Computed values

With r²SCAN+D3(BJ), we obtain for Ru2Al3 in I4/mmm an E_form of -0.78 eV/atom.
With r²SCAN+D3(BJ), we obtain for NOF in P2₁2₁2₁, #19 (under an applied pressure of 3 GPa) (remark: doubtful: the cells may differ in a second way, such as a distortion that only some of them made, so their differences needn't come from the stated change) a theoretical minimum vertical band gap of 3.279 eV.
Calculations on Cd₄Zn₃S₇ in R3m, #160 with r2SCAN meta-GGA yield a lattice constant a of 3.991 angstrom, a unit cell dimension c of 69.42 angstrom, a calculated density of 4.528 g cm⁻³ and a ⟨d_NN⟩ of 2.416 angstrom.
With rev-vdW-DF2, we obtain for CaFe₂Al₃ in P4/mmm, #123 (sheared by +1.12% between the [110] and [001] axes) a N(E) within ~0.2 eV of E_F of 0.932 states/eV per atom, a spin polarization near E_F of -55.83 %, a largest local spin magnetic moment μ_spin of 0.543 μB, a strain energy per atom of 0.493 meV/atom and a shearing stress (τ) of 0.934 GPa.
With HISS, we obtain for TaTiSi2As2 in P4mm a mean atomic volume of 15.5 A^3/atom.
Calculations on MgAl₂SnAs₄ in I4̄2m, #121 with PBE0 yield a theoretical electronic band gap of 2.54 eV.
With AM05, we obtain for Cs₄AuAgAs₂ in C2/m, #12 a mean atomic volume of 36.4 A^3/atom.
Calculations on ZrCu₃S₄ in P4̄3m, #215 with r²SCAN+SOC yield a mean atomic volume of 21.3 A^3/atom.
Calculations on Ag6As2O6SeS in R3 with HSE06 hybrid DFT yield an E_form of -0.36 eV/atom.
With DFT (PBEsol), we obtain for Mg3Y3Zn2Al in P-62m (remark: without LO-TO splitting) a highest Γ-point phonon frequency of 312 cm^-1.
With PBE0-1/3, we obtain for kesterite-type Cu₂ZnGeS₄ (under biaxial strain of +1.5% in the (110) plane) a theoretical minimum vertical band gap of 3.315 eV. Experimentally, unstrained Cu2ZnGeS4 (I-4) has a band gap of 2.07 eV (300 K, optical transmission).
Calculations on TaNb₂CN₂ in Amm2, #38 with PET-OMat-S (machine-learned potential) yield a G_H of 197.2 GPa, a Young's modulus (Voigt–Reuss–Hill average) of 486.7 GPa, a Poisson's ratio (Hill) of 0.234, a v_L (polycrystal) of 7.531 km s⁻¹, a v_t (polycrystal) of 4.439 km s⁻¹ and a Debye characteristic temperature from elastic data of 653.6 K.
Calculations on Ta₂Cu in I4/mcm, #140 with PET-OMat-S (machine-learned potential) yield a C44 of 74.20 GPa, a Poisson's ratio (Hill) of 0.328, a v_L (polycrystal) of 4.514 km s⁻¹, a v_t (polycrystal) of 2.284 km s⁻¹ and a Debye characteristic temperature from elastic data of 301.8 K.
With r²SCAN+D3(BJ), we obtain for CuZnCl₃ in Cmc2₁, #36 an E_form of -1.02 eV/atom.
With r2SCAN meta-GGA, we obtain for GaAl₂P₂As in P3m1, #156 (+2% axial strain along [112̄0] at fixed cross-section) a strain energy per atom of 4.074 meV/atom and a stress along the uniaxial loading direction (positive for tension) of 3.091 GPa.
Calculations on HfPdCu in P4/nmm with TPSS yield a theoretical electronic band gap of 0.00 eV.